First-principles data

LDA gives cubic La6In2C in #225 (pressure: 6 GPa) a density of states within about 0.2 eV of the Fermi level of 0.920 states/eV per atom.
PBEsol gives hexagonal La2AuCdSi2 in #187 (fixed La2AuZnSi2 cell) a density of states within about 0.2 eV of the Fermi level of 0.855 states/eV per atom.
HSE12 predicts that tetragonal Fe4Pt4Ni in #139 has a density of states within about 0.2 eV of the Fermi level of 0.301 states/eV per atom, a spin polarisation near the Fermi level of -42.11 % and a largest spin moment on one atom of 3.506 μB.
PBEsol gives orthorhombic Ti2TaRu3 in #65 a density of states within about 0.2 eV of the Fermi level of 0.634 states/eV per atom.
HSE06 predicts that tetragonal TaF4 in #139 has a density of states within about 0.2 eV of the Fermi level of 0.243 states/eV per atom.
r²SCAN+SOC predicts that tetragonal Y4Au3Zn in #123 (-3% biaxial strain parallel to (001)) has a density of states within about 0.2 eV of the Fermi level of 0.568 states/eV per atom and a mean in-plane stress, positive in tension of -3.892 GPa.
PBEsol gives orthorhombic ScWCo in #74 a density of states within about 0.2 eV of the Fermi level of 0.680 states/eV per atom.
optB86b-vdW predicts that tetragonal BaCdBiCl in #129 has a density of states within about 0.2 eV of the Fermi level of 0.066 states/eV per atom.
LDA predicts that rhombohedral Sc4Ag2CuAl in #166 has a density of states within about 0.2 eV of the Fermi level of 0.906 states/eV per atom.
r²SCAN predicts that In6Ga2N in Fm-3m (on the lattice of Sc6Ga2N) (remark: doubtful) has a density of states within about 0.2 eV of the Fermi level of 0.282 states/eV per atom.
OFR2 predicts that orthorhombic BaMg5Hg2 in #71 has a density of states within about 0.2 eV of the Fermi level of 0.531 states/eV per atom.
vdW-DF-cx predicts that tetragonal FeB in #141 (pressure: 10 GPa) has a density of states within about 0.2 eV of the Fermi level of 0.707 states/eV per atom, a spin polarisation near the Fermi level of -65.81 % and a largest spin moment on one atom of 1.351 μB. In experiments on FeB (Pnma) at ambient pressure, the ordered moment is 1.1 μB (for Fe, 4 K, magnetisation).
HSE06 predicts that monoclinic SnReS2Se2 in #12 has a density of states within about 0.2 eV of the Fermi level of 0.151 states/eV per atom and a spin polarisation near the Fermi level of 40.14 %.
SCAN+rVV10 predicts that tetragonal Ca2TaO4 in #139 has a density of states within about 0.2 eV of the Fermi level of 0.340 states/eV per atom.
HSE12 gives hexagonal ZrNbGe2 in #187 (pressure: 5 GPa) a density of states within about 0.2 eV of the Fermi level of 0.345 states/eV per atom and a mean Fermi velocity of 7.597 10⁵ m/s.
HSE06 predicts that monoclinic Ag4Sn in #12 (+2.4% biaxial strain parallel to (100)) has a density of states within about 0.2 eV of the Fermi level of 0.215 states/eV per atom.